DFT results

Compound	Space group	Case	Theory	Cell volume per atom [Å3/atom]	expt.
tetragonal intermetallic TiNb<sub>2</sub>Al	No. 123	-	DFT-PBEsol	16.6	-
zinc telluride ZnTe	-	under 0.5 GPa pressure	DFT-PBEsol	27.6	ZnTe (F-43m) at ambient pressure: volume = 28.22 Å³/atom (diffraction)
Y<sub>2</sub>C electride	-	-	PET-OMat-S (machine-learned potential)	22.9	volume = 22.71 Å³/atom (diffraction)
half-Heusler TiNiSi	-	-	DFT-PBEsol	14.0	TiNiSi (Pnma): volume = 13.19 Å³/atom (diffraction)
rhombohedral zirconium vanadium carbide ZrVC	No. 160	-	DFT (LDA)	13.3	-
monoclinic sodium indium selenide NaInSe<sub>2</sub>	No. 12	-	DFT (LDA)	22.8	NaInSe2 (R-3m): volume = 23.79 Å³/atom (diffraction)
hexagonal NbSiC<sub>2</sub>	No. 186	-	DFT-r2SCAN	12.3	-
SnGe	F-43m	-	MACE-MPA-0 (machine-learned potential)	28.5	-
cubic intermetallic LiMgPdSn	No. 216	-	DFT-PBEsol	16.6	volume = 16.54 Å³/atom (diffraction)
delafossite AgInO<sub>2</sub>	-	-	CHGNet 0.3.0 (machine-learned potential)	15.5	volume = 14.63 Å³/atom (diffraction)
delta′-NbN	P63/mmc	+2% biaxial strain in the (0001) plane	DFT-r2SCAN	11.0	unstrained NbN (P63/mmc): volume = 10.55 Å³/atom (diffraction)
B2 RuGa	-	-	PW91	13.9	volume = 13.64 Å³/atom (diffraction)